{"formula": "ScPt2In", "sg": "Fm-3m", "xc": "vdW-DF-C09", "computed band gap [eV]": 0.00}
{"formula": "intermetallic Li3Ga2", "sg": "R-3m, No. 166", "case": "shear strain of +5.4% between the [0001] and [11-20] directions", "xc": "r2SCAN meta-GGA", "density of states within about 0.2 eV of the Fermi level [states/eV per atom]": 0.175, "Drude plasma energy (mean over directions) [eV]": 5.675, "resistivity times mean free path, ρλ (mean over directions) [10⁻¹⁶ Ω m²]": 15.69, "energy relative to the unstrained cell [meV/atom]": 3.980, "shear stress [GPa]": 1.716}
{"formula": "cubic trilithium bismuthide", "xc": "r2SCAN meta-GGA", "density [g/cm³]": 5.116, "mean distance to the nearest neighbour [Å]": 2.893, "lattice constant a [Å]": 6.682, "mean distance from the Bi site to its 8 nearest neighbours [Å]": 2.893, "experimental value": "density 5.03 g/cm³ (X-ray density), a = 6.71 Å (DO_3)"}
{"formula": "hcp hafnium metal", "xc": "DFT (PBE)", "resistivity times mean free path, ρλ (along c) [10⁻¹⁶ Ω m²]": 11.91}
{"formula": "rock-salt strontium monoxide", "sg": "Fm-3m, No. 225", "case": "ε_biax = -1% in the (111) plane", "xc": "HSE06@PBE", "computed smallest direct gap [eV]": 5.066, "experimental value": "unstrained SrO (NaCl structure, Fm-3m): smallest direct gap 5.79 eV (2 K, at X)"}
{"formula": "cesium platinum carbide (Cs2PtC2)", "sg": "P-3m1, No. 164", "xc": "DFT (PBEsol)", "remark": "without LO-TO splitting", "highest zone-center phonon [cm-1]": 1797, "experimental value": "highest zone-centre phonon 1835 cm⁻¹ (powder, Raman)"}
{"formula": "Sn2Cu", "sg": "P-3m1", "xc": "r2SCAN meta-GGA", "volume [Å³/atom]": 21.9}
{"formula": "strontium zinc nitride (Sr2ZnN2)", "sg": "I4/mmm, No. 139", "xc": "RPBE+D3", "computed smallest direct gap [eV]": 0.920}